[DD-r2SCANH] TiRuO3 (space group R-3): theoretical widest gap near the Fermi level = 1.113 eV, theoretical gap between filled and empty levels = 1.113 eV
[TM] Zn3Ta2O8 (space group C2/c), In substituting for Zn (site 1 of 2), 1 in 6: theoretical widest gap near the Fermi level = 2.829 eV, theoretical gap between filled and empty levels = 0.000 eV [observed: undoped Zn3Ta2O8 (C2/c): band gap = 4.5 eV (powder, UV-Vis diffuse reflectance)]
[vdW-DF3-opt1] trigonal ordered Hf0.8Zr0.2S0.4Se1.6 (space group P3m1, No. 156): theoretical widest gap near the Fermi level = 0.306 eV, theoretical gap between filled and empty levels = 0.306 eV
[r2SCAN+D3(BJ)-ATM] orthorhombic dilithium oxide (Li2O) (space group Pnma, No. 62): theoretical widest gap near the Fermi level = 6.789 eV, theoretical gap between filled and empty levels = 6.789 eV [observed: Li2O (Fm-3m): band gap = 8.0 eV]